First-principles data

C7H6N4Se3 (P-1), on the lattice of C7H6N4S3; HSE06+D3; calculated energy gap: 2.24 eV
GaMnIr2 (P4/mmm), spins parallel; DFT (r2SCAN); calculated energy gap: 0.00 eV
URh2Ga2 (Fmmm); hybrid DFT (HSE06); calculated energy gap: 0.00 eV
InSnTe (R-3m); HSE06+D3(BJ); calculated energy gap: 0.30 eV
stannite Cu2ZnGeSe4, +1% (100) biaxial strain; DFT-PBEsol; calculated energy gap: 0.00 eV [experimental value: unstrained Cu2ZnGeSe4 (phase not stated): band gap 1.63 eV (direct)]
C6H18N8O6S2 (P-1); r2SCAN+rVV10; calculated energy gap: 3.31 eV
Cd2Sn2SeS3 (I4/mmm); rSCAN; calculated energy gap: 0.00 eV
Bi2Te3 (P-3m1), +2% biaxial strain parallel to (0001), zero out-of-plane strain; GLLB-SC; calculated energy gap: 1.22 eV [experimental value: unstrained Bi2Te3 (rhombohedral tetradymite, R-3m): band gap 0.17 eV]
Sn2Ge3Si3 (Amm2); hybrid DFT (HSE06); calculated energy gap: 0.44 eV
BiN2F5 (Immm), +1.5% (100) biaxial strain; PBEsol0; calculated energy gap: 5.16 eV
Ga4Al4Te3SeS4 (P3m1), -1.5% uniaxial strain along [11-20]; PBEsol0; calculated energy gap: 2.19 eV
ordered CdS0.5Se0.5 (Cccm); hybrid DFT (HSE06); calculated energy gap: 0.66 eV
Ta2W3Mo2 (R-3m), +2% biaxial strain in the (0001) plane; HSE12s; calculated energy gap: 0.00 eV
C2H5N3O3 (Cc); GW (G₀W₀@PBEsol); calculated energy gap: 5.96 eV
K2MnSe2 (Ibam); r2SCANh (remark: not the ground state); calculated energy gap: 2.63 eV
Zr3Pt2NiGe3 (P3m1), -1% (11-20) biaxial strain; DSH+SOC; calculated energy gap: 0.83 eV